With LDA, we obtain for BaRhSi3 (space group I4mm, #107) a ΔHf of -0.6 eV atom⁻¹.

With r2SCAN, we obtain for Nb2B (space group R3m, #160) (at the lattice parameters of Zr2B) a lowest optical-branch frequency at the BZ center (negative for an imaginary mode) of -64.15 cm^-1.

Calculations on CaTlN (space group P4/nmm, #129) with PBEsol yield a ΔHf of -0.4 eV atom⁻¹.

With PBEsol, we obtain for FeMg2 (space group Cmcm, #63) a density of electronic states g(E) within roughly 0.2 eV on either side of the Fermi level of 0.524 states/eV per atom, a spin polarisation of the electronic states near the Fermi level of -32.65 % and a largest single-site spin moment (m_max) of 2.445 μB.

Calculations on LuScB2O6 (space group R-3, #148) (ε_[0001] = -1%, uniaxial) with r2SCAN (remark: without LO-TO splitting) yield a highest optical phonon frequency at Γ of 1243 cm^-1.

Calculations on Hf2Ti2CN (space group Pm, #6) with HSE06 yield a density of electronic states g(E) within roughly 0.2 eV on either side of the Fermi level of 0.380 states/eV per atom.

With PBEsol, we obtain for LaAl3C3 (space group P63/mmc) a lowest optical-branch frequency at the BZ center (negative for an imaginary mode) of -130.8 cm^-1.

Calculations on ordered Mg0.4Cd0.6Se (space group R-3m, #166) (+5.4% [1-100]/[11-20] shear strain) with DD-r²SCANH yield a calculated bandgap of 1.3 eV.

Calculations on Cd2HgZnSe4 (space group Cm, #8) (under biaxial strain of -1.6% in the (001) plane) with PET-OMat-S (machine-learned potential) (remark: without LO-TO splitting) yield a highest optical phonon frequency at Γ of 199 cm^-1.

With r2SCAN, we obtain for Mg2SnGeAs3P (space group P1, #1) an electron effective mass m* of 0.12 mₑ.

Experimentally, CdSe (P63mc) has a volume of 28.05 Å³/atom (diffraction). With LDA, we obtain for CdSe (space group R-3m) an atomic volume of 26 Å³/atom.

With PBEsol, we obtain for HfSbBi (space group P4/nmm) an atomic volume of 25 Å³/atom.